Computed values

* LiAg2 [P-3m1]: optB88-vdW elastic Debye temperature 221.8 K
* orthorhombic K$_{2}$TaBiO$_{6}$ [#38]: DFT-PBEsol elastic Debye temperature 466.6 K
* CsCl-type CoTi: DFT-PBEsol elastic Debye temperature 397.9 K [experiment: Debye temperature = 400 K (from elastic constants, quoted from Siethoff)]
* tetragonal SnSiO$_{4}$ [#119]: DFT (LDA) elastic Debye temperature 553.1 K
* anatase HfO$_{2}$: MACE-MPA-0 (machine-learned potential) elastic Debye temperature 327.0 K [experiment: HfO2 (P21/c): Debye temperature = 484 K (polycrystal, from elastic constants, from sonic-resonance elastic moduli)]
* orthorhombic PbSO$_{4}$ [#31]: DFT-PBE elastic Debye temperature 235.4 K
* monoclinic HfSiN$_{2}$O [#9]: DFT-PBEsol elastic Debye temperature 414.3 K
* monoclinic Al$_{3}$As$_{2}$Sb [#6]: MACE-MPA-0+D3(BJ) (machine-learned potential) elastic Debye temperature 317.5 K
* YYbAl2O6 [P-3m1]: DFT-PBEsol elastic Debye temperature 577.1 K
* Sn3Ge2Si [Cm]: PET-MAD-S 1.6 (machine-learned potential) elastic Debye temperature 250.3 K
* rhombohedral Li$_{2}$TaAsO$_{6}$ [#148]: DFT-PBEsol elastic Debye temperature 663.4 K
* monoclinic TaNb$_{2}$N$_{3}$ [#8]: DFT-PBE elastic Debye temperature 711.7 K
* GaSc4N5 [R-3m]: DFT-PBE elastic Debye temperature 742.8 K
* monoclinic Al$_{4}$P$_{2}$AsSb [#8]: GFN1-xTB (tight binding) elastic Debye temperature 287.7 K
* Sc3InN4 [Cmmm]: DFT-PBEsol elastic Debye temperature 727.2 K
* InAl3O6 [R3]: DFT-PBEsol elastic Debye temperature 747.7 K